formula & symmetry & system & observed & functional & cell volume per atom [Å3/atom] \\
\hline
NbTiCsO5 & Pnma & - & - & r²SCAN+rVV10 & 15.2 \\
IrRb2Cl6 & Fm-3m & - & - & r²SCAN+rVV10 & 25.9 \\
BeP2O6 (beryllium polyphosphate) & P43212 & - & BeP2O6 (P21/c): volume 11.51 Å³/atom (diffraction) & PBE0 & 12.3 \\
NbCsI3 & P63/mmc & - & - & DFT (PBE) & 41.0 \\
OsSc2Si2 & C2/m & - & - & DFT (r2SCAN) & 17.2 \\
Tl2PbSnTe4 & I-42m & - & - & r²SCAN+rVV10 & 34.0 \\
GdCd3 & P63/mmc & - & - & DFT (r2SCAN) & 23.6 \\
ThMn4P2 & P42/mnm & - & - & r²SCAN+rVV10 & 15.3 \\
LaIrSi & P213 & - & volume 21.47 Å³/atom (diffraction) & DFT (PBE) & 22.1 \\
Cu2SeS3 & P21 & - & - & r²SCAN+rVV10 & 16.7 \\
SnRb2TeO6 & P-31c & - & - & DFT (r2SCAN) & 16.7 \\
Rb3FeO4 & P-42c & - & - & DFT (PBE) & 21.6 \\
VAlO3 & R3c & - & - & r²SCAN+U & 9.3 \\
Ba2ZnO2I2 & C2/m & - & - & DFT (r2SCAN) & 28.1 \\
MgLaSb & P4/nmm & - & - & DFT (r2SCAN) & 28.4 \\
Ni3TeO6 (trinickel tellurate) & R-3 & - & Ni3TeO6 (R3): volume 10.37 Å³/atom (292 K, diffraction) & r²SCANh & 10.7 \\
InTiO3 & R-3 & no spin & - & r²SCAN+U & 18.7 \\
Tm2Au5 & C2/m & - & - & DFT (PBE) & 20.1 \\
NaNO3 (nitrate of soda) & P63/m & - & NaNO3 (R-3c): volume 12.69 Å³/atom (diffraction) & DFT (r2SCAN) & 12.9 \\
TcMoLi2O6 & R3 & - & - & DFT (r2SCAN) & 10.0 \\
OsCu2Na3O6 & C2/m & - & - & DFT (r2SCAN) & 10.8 \\
BaCoSiO4 (barium cobalt orthosilicate) & Cc & - & - & r²SCAN+U & 15.1 \\
CrCuCsSe3 & Cmcm & - & - & DFT (PBE) & 25.6 \\
BiRhTb & Pnma & spin-unpolarized & - & DFT (r2SCAN) & 22.4 \\
Co2Cs2O5 & Cmc21 & - & - & r²SCAN+U & 19.3 \\
NaSc(CN2)2 & Pbcn & - & - & DFT (r2SCAN) & 12.7 \\
Bi2Au3Rb2Cs & P63/mmc & - & - & r²SCAN+rVV10 & 34.9 \\
Ta2O5 (ditantalum pentoxide) & Pmmm & - & - & DFT (r2SCAN) & 14.0 \\
Li2ScNiAl2 & Cmcm & - & - & DFT (PBE) & 17.6 \\
Mn7Cl12 & P1 & - & - & DFT (r2SCAN) & 24.9 \\
Pm2O3 (promethia) & P-3m1 & - & - & DFT (r2SCAN) & 15.0 \\
LiZnFe2O4 & I-4m2 & - & - & DFT (r2SCAN) & 9.2 \\